hexagonal TiCoSn (P-62m) was studied in DFT-r2SCAN, where its formation energy per atom equals -0.29 eV/atom.
Within DFT-r2SCAN, orthorhombic AgFe<sub>2</sub>SbTe<sub>4</sub> (Aem2) (remark: not the ground state) is found to have a formation energy per atom of 0.05 eV/atom.
AcFeO6Cl (P312) was studied in SevenNet-0 (machine-learned potential), where its lowest ω<sub>opt</sub>(Γ) (< 0 if imaginary) equals -179.4 cm^-1.
Within EV93, tetragonal CaLaIr<sub>4</sub>As<sub>4</sub> (P4/mmm) (+4.5% biaxial strain parallel to (001), zero out-of-plane strain) is found to have a density of states within about 0.2 eV of the Fermi energy of 0.661 states/eV per atom.
tetragonal Ba<sub>2</sub>Cu<sub>2</sub>BiSbF<sub>2</sub> (P4mm) was studied in DFT-r2SCAN (remark: doubtful), where its cell length c equals 9.162 angstrom.
Within SevenNet-l3i5 (machine-learned potential), ScPdGa (P-6m2) is found to have a formation energy per atom of -0.84 eV/atom.
orthorhombic LaAuO<sub>3</sub> (Ama2) was studied in SevenNet-l3i5 (machine-learned potential), where its formation energy per atom equals -1.89 eV/atom.
monoclinic Hf<sub>2</sub>TeSH<sub>2</sub>Br<sub>2</sub> (Pm) was studied in HSE06+D3, where its a equals 6.140 angstrom, its unit-cell parameter b equals 3.565 angstrom, its cell length c equals 7.431 angstrom, its calculated density equals 7.194 g/cc, its average nearest-neighbour interatomic distance equals 2.372 angstrom and its angle β between the conventional lattice vectors a and c equals 105.7 °.
Within PET-MAD-S 1.6 (machine-learned potential), A15 Mo<sub>3</sub>Pt (Pm-3n) is found to have a cell volume per atom of 15.5 Å³/atom. Measurements on it find a volume of 15.50 Å³/atom (diffraction).
Within DFT-PBEsol, Fe2WCSn (P4/mmm) (-2% biaxial strain in the (001) plane) is found to have a density of states within about 0.2 eV of the Fermi energy of 0.722 states/eV per atom, a spin polarisation of the electronic states near the Fermi level of -25.29 %, a maximum local spin moment of 1.645 μB, a μ<sub>orb</sub> of the most magnetic element of 0.063 μB, an E<sub>strained</sub> − E<sub>unstrained</sub> of 16.63 meV per atom and an average in-plane stress (tensile positive) of -10.78 GPa.
Within DFT (LDA), δ-Sb<sub>2</sub>Te (ε_[11-20] = +3%, uniaxial) is found to have a density of states within about 0.2 eV of the Fermi energy of 0.079 states/eV per atom.
monoclinic WMo<sub>3</sub> (P2/m) (ε_[001] = +0.75%, uniaxial) was studied in PET-OMat-S (machine-learned potential), where its E<sub>strained</sub> − E<sub>unstrained</sub> equals 0.897 meV per atom and its applied uniaxial stress (σ > 0 for tension) equals 2.376 GPa.
trigonal Si<sub>9</sub>C<sub>7</sub> (P3m1) was studied in r2SCAN+rVV10 (remark: doubtful: the cell's symmetry or starting geometry may have kept it from a lower structure), where its density of states within about 0.4 eV of the Fermi energy equals 0.182 states/eV per atom.
monoclinic LiIn<sub>2</sub>S<sub>3</sub>I (Cm) (lattice parameters set to LiIn<sub>2</sub>Se<sub>3</sub>I values) was studied in rSCAN, where its computed energy band gap equals 1.66 eV.
Within DFT-r2SCAN, monoclinic Al<sub>2</sub>Ga<sub>3</sub>N<sub>3</sub>As<sub>2</sub> (C2) (-3% equibiaxial strain in (001)) is found to have a computed energy band gap of 1.17 eV.
hexagonal Ta<sub>2</sub>WPtSe<sub>8</sub> (P-6m2) was studied in r2SCAN+D3(BJ), where its density of states within about 0.4 eV of the Fermi energy equals 0.512 states/eV per atom.